DFT results

r2SCAN+SOC predicts that an AuIr2Y3Mg3(10-10) slab (space group No. 189) (t_film = 12.7 Å) has a calculated E_g of 0.0 eV.
HSE06 predicts that Cd incorporated on the In sublattice (site 2 of 3) in ordered In0.375Ga0.25Al0.375As (space group No. 16) (1/6 substitution) (remark: doubtful) has a net magnetic moment of the simulation cell (spin only) of 1 μ_B.
optB86b-vdW predicts that a neutral Se antisite on the Pb site (site 3 of 4) in SnPb4Se4Te (space group No. 8) (periodic cell with 30 atoms) has a calculated largest E_g near the Fermi energy of 0.317 eV and a calculated energy gap between occupied and unoccupied states of 0.000 eV. When undoped SnPb4Se4Te (alloy, Fm-3m) is measured, the band gap is 0.14 eV (300 K, handbook value).
HSE06 gives Mo3W5Ta (space group No. 2) a density of states within about 0.4 eV of the Fermi energy of 0.339 states/eV per atom.
rVV10 gives a sheet of NbW2S5Te (space group Cm) (1 layer) (remark: doubtful) a workfunction of 5.3 eV.
PBEsol gives a CsCl-type CoSc(110) slab (t_film = 8.7 Å) (remark: doubtful) a workfunction of 4.0 eV.
HSE06 predicts that an Y6BS5(100) slab (space group No. 12) (t_film = 9.4 Å) (remark: doubtful: it includes the strain energy of another functional's geometry) has a surface energy of 1.3 J/m².
LDA gives TaZrBa2O6 (space group No. 225) a density of states within about 0.4 eV of the Fermi energy of 0.191 states/eV per atom.
LDA predicts that the (110) surface of HfTaMn2 (space group P4/mmm) (6.5 Å film) has a density of states within about 0.2 eV of the Fermi energy of 1.187 states/eV per atom, a spin polarisation near the Fermi level of -42.96 % and a maximum site-projected spin moment of 1.550 μ_B.
HSE06 gives an ordered BaAgAs0.5Sb0.5(11-20) slab (space group No. 187) (t_film = 4.7 Å) a CBM depth below vacuum of 2.4 eV.
PBEsol gives an ordered Zr0.5Ti0.5Si2(100) slab (space group No. 51) (t_film = 7.2 Å) a surface energy of 1.8 J/m².
r2SCAN gives a neutral Ir vacancy in Zn2Ir2B (space group No. 127) (periodic cell with 40 atoms) a density of states within about 0.4 eV of the Fermi energy of 0.299 states/eV per atom.
r2SCAN predicts that a silicon(110) slab (space group No. 11) (9.7 Å layer with hydrogen surface passivation) has a CBM depth below vacuum of 3.6 eV.
r2SCAN gives a Cu2Co5(11-20) slab (space group No. 166) (t_film = 4.9 Å) a total magnetic moment per atom of 1.4 μB/atom.
r2SCAN gives ordered Cd0.75Zn0.25Te (space group No. 121) a K_0 of 43 GPa.
HSE06 gives an ordered MoSi0.5Ge1.5(010) slab (space group No. 8) (t_film = 6.5 Å) a workfunction of 4.6 eV.
vdW-DF-cx predicts that the (101) surface of AuAl (space group P4/nmm) (8.8 Å film) (remark: doubtful: it includes the strain energy of another functional's geometry) has a surface energy of 1.5 J/m².
PBEsol predicts that BaSrZrS2Te2 (space group Cmcm) has a mean atomic volume of 30 Å^3/atom.
r2SCAN gives a PtCo2Si2(100) slab (space group No. 127) (t_film = 6.6 Å) a workfunction of 4.9 eV.
HSE06 gives AgSe3I (space group No. 53) an a-axis lattice constant of 14.97 Å, a lattice parameter b of 5.104 Å and a lattice constant c of 8.238 Å. In the lab, AgSe3I (Pmna) shows a = 14.935, b = 4.589, c = 8.254 Å (diffraction, on the paper's own axes).
PBEsol0 predicts that Ga5BAs6 (space group Pm) has a median of the energy distribution of optical transitions of 5.588 eV.
r2SCAN gives a lithium chloride(100) slab (space group No. 136) (t_film = 13.1 Å) a surface energy of 0.2 J/m².
r2SCAN predicts that Ta incorporated on the Cu sublattice in L21 AlCu2Ti (1/16 substitution) has an a-axis lattice constant of 6.024 Å, a mean distance between the dopant and its 8 nearest neighbours of 2.669 Å and a relative change in mean atomic volume of 2.223 %.
PBEsol predicts that the (101) surface of Fe5PtPd4 (space group P4/mmm) (10.6 Å film) has a density of states within about 0.2 eV of the Fermi energy of 0.793 states/eV per atom, a spin polarisation near the Fermi level of -58.90 % and a maximum site-projected spin moment of 3.061 μ_B.